Computed values

rhombohedral MgFeTi(PO4)3 (space group R3c, rhombohedral); r2SCAN+U; volume 12 Å3/atom
orthorhombic ScTi2N2 (space group Immm, orthorhombic); PBEsol; electron-phonon resistivity at 300 K along the direction of highest conductivity 19.14 μΩ cm; resistivity anisotropy ρ_max/ρ_min 1.29; phonon contribution to the electrical resistivity at 77 K (Ziman formula) 1.05 μΩ cm; temperature coefficient of resistivity (TCR) due to electron-phonon scattering at 300 K 0.481 % per K; Drude relaxation time at 300 K 14.3 fs; Drude plasma frequency ωp from PBEsol 4.02 eV
HgTeI (space group C2/m); HSE06, on the structure from r2SCAN+rVV10; optical dielectric constant ε∞ calculated with HSE06 7.79
orthorhombic ScVP (space group Pnma, orthorhombic); r2SCAN; shear elastic modulus 103 GPa; modulus of elasticity in tension 246 GPa
orthorhombic Zn3Ti2O7 (space group Cmc2_1, orthorhombic); DD-r2SCANH with spin-orbit coupling; DD-r2SCANH minimum direct gap minus fundamental gap 0.06 eV
KZnPO4 (space group Pna21); r2SCAN; mass density 3.26 g/cm3; energy above the convex hull of competing phases 10 meV/atom; cohesive energy (E_coh) 4.75 eV per atom
Cu2BeGeTe4 (space group I-4), (114) surface; r2SCAN+rVV10 (remark: may be polar); γ_surf 0.6 J m⁻²
AgInTe2 (space group I-42d); r2SCAN+rVV10; a-axis lattice thermal conductivity at 300 K (r2SCAN, phonon BTE) 1.54 W/mK; κL along b at 300 K (r2SCAN, phonon BTE) 1.54 W/mK; c-axis phonon thermal conductivity κph at T = 300 K (Boltzmann transport equation, r²SCAN meta-GGA) 1.65 W/mK; phonon mean free path at 50% cumulative lattice thermal conductivity at 300 K (BTE, r2SCAN) 97.8 nm; isotopically pure average lattice thermal conductivity at 300 K (r2SCAN, BTE) 1.58 W/mK; four-phonon scattering fraction for heat-carrying modes at 300 K from the Boltzmann transport equation with r2SCAN 35.5 % [experiment: thermal conductivity = 2.05 W/(m K) (polycrystal, 295 K, laser flash), thermal conductivity = 0.015 W/(cm K) (chalcopyrite)]
orthorhombic LaMg4Tl2 (space group Pnnm, orthorhombic), ISPIN = 1; r2SCAN; volume 25 Å3/atom
BaLu2O4 (space group Pnma); r2SCAN (remark: without LO-TO splitting); maximum zone-center phonon frequency (no LO-TO splitting) 576 cm⁻¹
orthorhombic MgZnS2 (space group Pmn2_1, orthorhombic); r2SCAN+rVV10; formation enthalpy -1.3 eV per atom
triclinic Fe2Ti2O7 (space group P-1, triclinic); r2SCAN+U; formation enthalpy -2.5 eV per atom
hexagonal ZnMoN2 (space group P6_3mc, hexagonal); r2SCAN; calculated smallest direct gap 1.47 eV
Pr2CuFeO6 (space group P21/c); r2SCAN+U, with PBEsol+U's ε∞; static relative permittivity 37
tetragonal ScAsTe(001) surface (space group P4/nmm, tetragonal); r2SCAN+rVV10; work function 5.9 eV
monoclinic Ta4Mo3 (space group C2/m, monoclinic); the Boltzmann equation for a metal (r2SCAN, scaled by Ziman's formula, with PBEsol's spin-orbit correction); phonon-limited resistivity at 77 K from the Ziman formula (r2SCAN, including any spin-orbit correction) 1.49 μΩ cm